{"formula": "hcp palladium", "case": "initially HCP", "xc": "PW91", "bulk modulus B [GPa]": 174, "observed": "Pd (Fm-3m): bulk modulus 182 GPa (293 K)"}
{"formula": "BaSrSi4", "sg": "P2/m", "xc": "PET-MAD-S 1.6 (machine-learned potential)", "E_f [eV/atom]": -0.42}
{"formula": "NbWMo2S8", "sg": "P3m1", "case": "+2% biaxial strain in the (0001) plane, other dimensions held", "xc": "optB88-vdW", "computed band gap [eV]": 0.00}
{"formula": "InP", "sg": "P63mc", "case": "at 10 GPa", "xc": "r2SCAN+D4", "computed band gap [eV]": 1.80, "observed": "InP (P63mc): band gap 1.42 eV (nanostructure, 300 K, photoluminescence)"}
{"formula": "LiBi", "sg": "P4/mmm", "case": "+2.4% uniaxial strain along [100]", "xc": "GGA-PBEsol", "remark": "doubtful: the k-mesh, or the interpolation on it, may be too coarse", "volume [A^3/atom]": 23.1}
{"formula": "cubic LiMg2Pd", "sg": "Fm-3m", "xc": "LDA", "near-Fermi-level density of states (DOS, window half-width ≈ 0.2 eV) [states/eV per atom]": 0.400, "average Fermi velocity [10⁵ m/s]": 8.261}
{"formula": "monoclinic Hf2WMoN4", "sg": "C2/m", "xc": "GGA-PBEsol", "E_f [eV/atom]": -1.03}
{"formula": "InAl2N3", "sg": "Cc", "case": "-1.5% biaxial strain in the (001) plane", "xc": "GGA-PBEsol", "maximum distance from In to its first-shell neighbors [angstrom]": 2.148, "strain perpendicular to the (001) plane [%]": 0.973}
{"formula": "monoclinic Ta4Co7Cu", "sg": "C2/m", "case": "+1% biaxial (100) strain at constant perpendicular cell length", "xc": "GGA-PBE", "near-Fermi-level density of states (DOS, window half-width ≈ 0.4 eV) [states/eV per atom]": 1.372}
{"formula": "trigonal BAl2N3", "sg": "P3m1", "case": "under 6 GPa pressure", "xc": "WC", "volume [A^3/atom]": 8.8}
{"formula": "tetragonal TaSbO5", "sg": "I4mm", "xc": "GGA-PBEsol", "me* [m0]": 0.92}
{"formula": "trigonal Pb2SiGe3", "sg": "P3m1", "xc": "PET-MAD-S 1.6 (machine-learned potential)", "volume [A^3/atom]": 28.4}